Simulation summary

| compound | space group | method | result | observed |
|---|---|---|---|---|
| Cu2BiO4 | I4_1/a | r2SCAN+rVV10 | shear modulus 49 GPa; Young's modulus 133 GPa | - |
| DyRu2Si2 | I4/mmm | DFT-PBE | shear modulus 79.5 GPa; Young's modulus 203 GPa | - |
| CdBiO2Cl | P2_1/m | DFT-r2SCAN | shear modulus 20 GPa; Young's modulus 52 GPa | - |
| ScMnSi | P-62m | DFT-r2SCAN | shear modulus 75 GPa; Young's modulus 178 GPa | - |
| Sc2Co3RuSi4 | P-4m2 | DFT-r2SCAN | shear modulus 91.5 GPa; Young's modulus 233 GPa | - |
| Cu3Zr2Mg | P-3m1 | DFT-PBE | shear modulus 37.9 GPa | - |
| Sn2NiZr6 | P-62m | DFT-r2SCAN | shear modulus 56.4 GPa; Young's modulus 146 GPa | - |
| Re3B | C2/m | DFT-r2SCAN | shear modulus 147.6 GPa; Young's modulus 392 GPa | - |
| T2-molybdenum borosilicide | - | DFT-PBE | shear modulus 143 GPa; Young's modulus 364 GPa | shear modulus 151 GPa (single crystal, isotropic average of single-crystal elastic constants), Young's modulus 383 GPa (single crystal, isotropic average of single-crystal elastic constants) |
| Cd2AgCsF6 | Pmc2_1 | r2SCAN+rVV10 | shear modulus 16 GPa; Young's modulus 45 GPa | - |
| Bi6HgBa2 | Fm-3m | r2SCAN+rVV10 | shear modulus 5 GPa; Young's modulus 14.4 GPa | - |
| AlB2-type zirconium diboride | - | DFT-r2SCAN | shear modulus 238 GPa; Young's modulus 538 GPa | shear modulus 225 GPa (298 K, common value for TiB2, ZrB2 and HfB2), Young's modulus 489 GPa |
| Co2HgO4 | Pmma | DFT-PBE | shear modulus 25 GPa; Young's modulus 63 GPa | - |
| SnPtCe | Pnma | DFT-r2SCAN | shear modulus 40 GPa; Young's modulus 105 GPa | - |
| ScPb2CsO6 | C2/m | r2SCAN+rVV10 | shear modulus 21.4 GPa; Young's modulus 55.9 GPa | - |
| Be2Pd2Ni | I4/mmm | DFT-r2SCAN | shear modulus 86 GPa; Young's modulus 224 GPa | - |
| GaZnAsTe | R3m | r2SCAN+rVV10 | shear modulus 34 GPa; Young's modulus 87 GPa | - |
| AgLaO2 | R-3m | r2SCAN+rVV10 | shear modulus 22 GPa; Young's modulus 61 GPa | - |
| elpasolite CeNaCs2F6 | - | DFT-r2SCAN | shear modulus 18.5 GPa; Young's modulus 47 GPa | - |
| Mo4HfSi3 | C2/m | DFT-PBE | shear modulus 108 GPa; Young's modulus 278 GPa | - |
| HgCaF4 | P4/mmm | DFT-r2SCAN | shear modulus 29 GPa; Young's modulus 79 GPa | - |
| CoTiGe | Pnma | DFT-r2SCAN | shear modulus 74 GPa; Young's modulus 193 GPa | - |
| beta-Zn2BaAs2 | I4/mmm | DFT-r2SCAN | shear modulus 27.7 GPa; Young's modulus 71 GPa | - |
| NbNi6Sb | Pmm2 | DFT-r2SCAN | shear modulus 65 GPa; Young's modulus 177 GPa | - |